DFT results

1. GaSeBr<sub>7</sub> (Pc), +2% uniaxial strain along [100]: evGW0@r2SCAN computed smallest direct gap 4.380 eV
2. ReO3-type AlF<sub>3</sub>: TASK computed smallest direct gap 12.15 eV [experimental value: AlF3 (R-3c): band gap = 11.0 eV (approximate value)]
3. 21H-SiC, +1.5% biaxial strain in the (0001) plane: DFT (r2SCAN) computed smallest direct gap 3.107 eV [experimental value: unstrained SiC (cubic, F-43m): smallest direct gap = 6.0 eV (300 K)]
4. InN (R3m): r2SCANh computed smallest direct gap 0.387 eV [experimental value: InN (P63mc): band gap = 0.7 eV (photoluminescence)]
5. zinc-blende SiGe (F-43m), -2.4% uniaxial strain along [001]: PBEsol0 computed smallest direct gap 3.297 eV
6. SNF (P-421c), at 3 GPa: r2SCAN+D3(BJ) computed smallest direct gap 3.855 eV
7. LiGaSnSe4 (I-4): LAK computed smallest direct gap 2.275 eV
8. GeSc<sub>4</sub>Se<sub>7</sub> (P-3m1), +1.5% uniaxial strain along [11-20]: M08-HX computed smallest direct gap 4.003 eV
9. Sc<sub>2</sub>S<sub>2</sub>Se (R-3m): rev-vdW-DF2 computed smallest direct gap 2.132 eV
10. C<sub>7</sub>H<sub>7</sub>ClO<sub>4</sub> (P-1), +1.5% biaxial strain in the (010) plane: DSH computed smallest direct gap 5.844 eV
11. Ba2Ag2ZnO2Se2 (I4/mmm): M08-HX computed smallest direct gap 4.321 eV
12. GaAl4N5 (Imm2): DFT (LDA) computed smallest direct gap 3.169 eV
13. P<sub>8</sub>Se<sub>11</sub>O (P1): HSE06+D3(BJ) computed smallest direct gap 2.681 eV
14. GaAl<sub>3</sub>BN<sub>5</sub> (R3m): HSEsol computed smallest direct gap 4.582 eV
15. InNbO4 (P2/c), +1.6% uniaxial strain along [100]: r2SCAN-L computed smallest direct gap 3.507 eV
16. MoWN<sub>4</sub> (P-6m2), +3% biaxial strain in the (11-20) plane, other dimensions held: hybrid DFT (HSE06) computed smallest direct gap 1.351 eV, hole mass (harmonic mean over directions) 0.385 m_e, energy relative to the unstrained cell 51.20 meV/atom, mean in-plane stress, positive in tension 27.72 GPa